Simulation summary

| crystal | symmetry | case | method | remark | result | measured |
|---|---|---|---|---|---|---|
| YbB12 (ytterbium dodecaboride) | Fm-3m | - | DFT-r2SCAN | - | a-axis lattice constant 7.463 Å; ρ 4.837 g/cm^3; mean distance to the closest neighbouring atom 1.796 Å; minimum atomic pair distance r_min 1.715 Å | a = 7.463 Å (293 K, diffraction), density = 4.825 g/cm³ (X-ray density) |
| copper cobalt tin selenide CuCoSnSe4 | Imma | - | DFT-HSE06 | - | mean atomic volume 20.9 A^3/atom | - |
| La6Co2N | C2/m | (010) surface, 3.8 Å film | WC | - | N(E) within ~0.2 eV of EF 1.268 states/eV per atom | - |
| IrF4 | Fdd2 | (100) surface, 11.7 Å film | DFT-PBEsol | - | work function φ 7.28 eV | - |
| AgCu2PS4 | Pmn21 | Pd substituting for Cu, 25% Pd | M06-SX | doubtful | theoretical maximum gap around the Fermi energy 1.449 eV | - |
| Ti3Ir2Sn3 intermetallic | P-62m | - | SCAN+rVV10 | - | N(E) within ~0.4 eV of EF 0.679 states/eV per atom | - |
| iron zinc gallium carbide Fe4ZnGaC2 | P-6m2 | V_Zn^{0}, 32-atom cell | DFT-PBEsol | - | average outward relaxation of the first-neighbor shell around the defect 0.009 Å; maximum change in position of a host atom 0.056 Å | - |
| CsVSSe2 | P-1 | - | PBEsol+DMFT | - | largest screened d-shell local moment in the paramagnetic phase 0.737 μB; max. d-shell μ_inst 1.881 μB; quasiparticle mass enhancement 2.023 | - |
| (0 1 0) Ba2TiS3Se surface | Immm | 4.9 Å film | DFT-PBEsol | - | E_surf 0.32 J/m^2 | - |
| barium palladium zinc antimonide BaPdZnSb2 | P4/nmm | (1 1 0) face, 9.5 Å film | vdW-DF2 | doubtful: it includes the strain energy of another functional's geometry | E_surf 0.48 J/m^2 | - |
| Ga2GeO5 | Pnnm | - | HSEsol | - | theoretical maximum gap around the Fermi energy 4.399 eV; theoretical energy of the lowest unoccupied state relative to the highest occupied state 4.399 eV | - |
| stannite Cu2ZnSiTe4 | I-42m | Ag substituting for Zn, 1 in 4 | DFT-r2SCAN | - | theoretical maximum gap around the Fermi energy 0.540 eV; theoretical energy of the lowest unoccupied state relative to the highest occupied state 0.000 eV | undoped Cu2ZnSiTe4 (stannite, I-42m): band gap = 1.47 eV (300 K, direct) |